Computed values

| compound | space group | case | experiment | functional | remark | result |
|---|---|---|---|---|---|---|
| cubic NaTl2AlF6 | #225 | Hg_Tl, site fraction 1/8 | - | DFT-LDA | - | total spin moment per cell 0.997 μ_B; largest local spin magnetic moment μ_spin 0.476 μ_B |
| tetragonal ZrPd6Ga | #123 | In_Pd (next to 2 Ga, 8 Pd and 2 Zr), site fraction 1/24 | - | r2SCAN+SOC | - | mean density of states in a window of roughly ±0.4 eV centred on EF 0.190 states/eV per atom |
| trigonal InGeTe3 | #162 | - | - | r2SCAN+rVV10 | - | B0 27 GPa |
| orthorhombic Sc2Ru3In (1 0 0) surface | #65 | 8.8 Å slab | - | r2SCAN meta-GGA | - | avg. NN distance rNN 2.720 angstrom; film thickness t from the outermost nuclear positions 6.861 angstrom; shortest interatomic contact 2.684 angstrom |
| MgSiO3 post-perovskite | #63 | Sb_Mg, site fraction 1/12 | undoped MgSiO3 (enstatite, Pbca): band gap = 8.8 eV (300 K, normal-incidence specular reflectance) | HSE06 hybrid DFT | - | computed width of the largest electronic gap close to EF 2.831 eV; computed gap between the highest occupied and lowest unoccupied levels 1.935 eV; total spin moment per cell 1 μ_B; largest local spin magnetic moment μ_spin 0.197 μ_B |
| Ru3Pt2Ag | Cm | (010) surface, 4.1 Å film | - | r2SCAN meta-GGA | - | mean density of states in a window of roughly ±0.2 eV centred on EF 1.424 states/eV per atom |
| ZnSe | R3m | - | ZnSe (F-43m): volume = 22.55 Å³/atom (diffraction) | DFT (PBEsol) | - | cell volume per atom 22.4 Å3/atom |
| orthorhombic In4AlSb5 | #22 | Mg_In (site 2 of 2), site fraction 1/12 | - | DFT (PBEsol) | - | ΔE_sub 0.11 eV |
| Rh2B | - | (001) film, about 8 Å thick, with Pd for the outermost Rh | - | HSE06 hybrid DFT | - | mean density of states in a window of roughly ±0.2 eV centred on EF 0.432 states/eV per atom |
| tetragonal IrRh3 | #139 | Ru_Rh (site 1 of 2), site fraction 1/24 | - | DFT (PBEsol) | - | ΔE_sub 0.05 eV |
| Lu2TlF7 | Cmmm | (100) surface, 3.4 Å film | - | PET-MAD-S 1.6 (machine-learned potential) | - | specific surface energy 0.54 J m⁻² |
| trigonal ScInN2 | #156 | - | - | r2SCAN+D3(BJ)-ATM | - | computed direct gap Eg,dir 1.549 eV |
| Zr2Nb | - | film, in (100) orientation,, approx. thickness 8 Å, Mo instead of the outermost Nb | - | DFT (PBEsol) | - | work function Φ 3.50 eV |
| monoclinic Ga6Se5S | #8 | - | - | rVV10 | - | harmonic average of the effective mass of holes over crystal directions 0.145 m_e |
| delafossite CuAlO2 | #166 | - | - | HSE06 hybrid DFT | - | computed width of the largest electronic gap close to EF 3.480 eV; computed gap between the highest occupied and lowest unoccupied levels 3.480 eV |
| monoclinic TiVSi4 | #12 | neutral Va_V, 36-atom simulation cell | - | AM05 | - | mean density of states in a window of roughly ±0.4 eV centred on EF 0.403 states/eV per atom |
| rhombohedral Hf3ZrC2 | #166 | Nb_Hf, site fraction 1/12 | - | HSE06 hybrid DFT | - | mean density of states in a window of roughly ±0.4 eV centred on EF 0.453 states/eV per atom |
| face-centered cubic Rh | - | Zr_Rh, site fraction 1/27 | - | r2SCAN meta-GGA | - | ΔE_sub -2.43 eV |
| orthorhombic Pd2B (1 1 0) surface | #58 | 13.8 Å slab | - | r2SCAN+SOC | doubtful: it includes the strain energy of another functional's geometry | specific surface energy 1.45 J m⁻² |
| tetragonal Y2ZnAl | #123 | neutral H_i, 32-atom simulation cell | - | r2SCAN+SOC | - | mean density of states in a window of roughly ±0.4 eV centred on EF 0.520 states/eV per atom |
| monoclinic Ru2Co2NiSi10 (1 1 0) surface | #12 | 9.1 Å slab | - | PET-OMat-S (machine-learned potential) | - | specific surface energy 1.54 J m⁻² |
| monoclinic CuAgZnGeSe4 | #5 | - | - | DFT (PBEsol) | - | cell volume per atom 22.9 Å3/atom |
| TiCuAl | P-6m2 | neutral Cu-on-Al antisite, 36-atom cell | - | r2SCAN meta-GGA | - | mean density of states in a window of roughly ±0.4 eV centred on EF 0.754 states/eV per atom |
| Zr4TiC5 | R-3m | neutral N interstitial, 30-atom cell | - | r2SCAN meta-GGA | - | mean density of states in a window of roughly ±0.4 eV centred on EF 0.162 states/eV per atom |
| tetragonal ThNiSi (1 1 0) surface | #109 | 5.7 Å slab | - | DFT-LDA | doubtful: it includes the strain energy of another functional's geometry | specific surface energy 1.74 J m⁻² |
| orthorhombic Pd7SnGe2 | #69 | Ag_Pd (11-fold site), site fraction 1/21 | - | r2SCAN meta-GGA | - | mean density of states in a window of roughly ±0.4 eV centred on EF 0.337 states/eV per atom |
| hexagonal HfRh6Si4 | #187 | Ru_Rh (5-fold site), site fraction 1/18 | - | r2SCAN meta-GGA | - | a 6.941 angstrom; lattice parameter c 3.703 angstrom; doped-site bond distance d_avg, averaged over the 5 nearest neighbours 2.436 angstrom; ΔV/V (per-atom volumes) -0.009 % |
| tetragonal Ta2NbMo3 | #123 | neutral Va_Ta, 24-atom cell, μi = μi(pure element) | - | N12 | - | E_form 4.98 eV |
| tetragonal TiIrRhIn | #119 | Mo_Ti, site fraction 1/8 | - | r2SCAN+rVV10 | - | ΔE_sub 2.63 eV |
| D019 Ti3In | #194 | - | - | r2SCAN+D3(BJ) | - | mean density of states in a window of roughly ±0.4 eV centred on EF 1.091 states/eV per atom |
| tetragonal CuGa2AsTe2 (1 0 0) surface | #119 | 4.2 Å slab | - | DFT (PBEsol) | - | conduction band minimum below the vacuum level 3.90 eV |
| cubic CoPSe (0 0 1) surface | #198 | 8.3 Å slab | - | r2SCAN+rVV10 | - | conduction band minimum below the vacuum level 4.90 eV |